crystal & symmetry & case & theory & remark & result & experiment \\
\hline
In2O3 & C2/m & (100) face, 11.6-Å-thick slab & CHGNet 0.3.0 (machine-learned potential) & - & surface energy 0.6 J m⁻² & - \\
Mg2Si & Fm-3m & (111) face, 11.0-Å-thick slab & HSE06@PBE & - & ionisation energy 3.6 eV & - \\
Al4AsSb3 & R3m & (11-20) face, 10.7-Å-thick slab & DFT (PBEsol) & - & ionisation energy 4.9 eV & - \\
Hg2SeTe & R3m & (11-20) face, 4.5-Å-thick slab & DFT (PBE) & doubtful: it includes the strain energy of another functional's geometry & surface energy 0.1 J m⁻² & - \\
Al5As5InP & Cm & - & DFT (PBE) & - & computed VBM–CBM gap 1.5 eV & - \\
CdO3Sn & C2/m & (001) face, 14.4-Å-thick slab & DFT (PBEsol) & doubtful: it includes the strain energy of another functional's geometry & surface energy 1.0 J m⁻² & - \\
C & - & substitutional O dopant in a sheet, 1/32 substitution & HSE06 hybrid DFT & - & ionisation energy 4.3 eV & - \\
GeSe2Sn & Pmc21 & ultrathin sheet, 1L nanosheet & SCAN & - & computed VBM–CBM gap 1.2 eV & - \\
GaSb & - & - & PBE+D3(BJ) & doubtful & Debye characteristic temperature from elastic data 196.5 K & Debye temperature = 269 K (from the low-temperature elastic constants, on a single crystal) \\
TaMoS2Se2 & P-6m2 & neutral S vacancy, 24-atom cell & vdW-DF-cx & doubtful & mean density of states in a window of roughly ±0.4 eV centred on E_F 0.222 states/eV per atom & - \\
Se5Te & P1 & - & WC & doubtful: it includes the strain energy of another functional's geometry & ΔE_mix vs. P3121 Te and P3121 Se -6.970 meV per atom & - \\
Ga3InP4 & R3m & neutral H interstitial, supercell of 32 atoms & DFT (PBE) & - & computed width of the largest electronic gap close to E_F 0.867 eV; computed energy gap between occupied and unoccupied states 0.000 eV & - \\
Al2N3Sc & Cmc21 & - & PET-OMAD-S (machine-learned potential) & - & formation enthalpy -1.6 eV atom⁻¹ & - \\
SSeZn2 & P3m1 & (11-20) face, 9.9-Å-thick slab & DFT-LDA & - & surface energy 0.5 J m⁻² & - \\
BiPb & - & (110) slab, approximately 12 Å thick, {100} in cubic notation & DFT (PBE) & - & mean density of states in a window of roughly ±0.2 eV centred on E_F 0.611 states/eV per atom & - \\
WC-type MoN & - & (11-20) face, 4.3-Å-thick slab & SevenNet-l3i5 (machine-learned potential) & - & surface energy 1.7 J m⁻² & - \\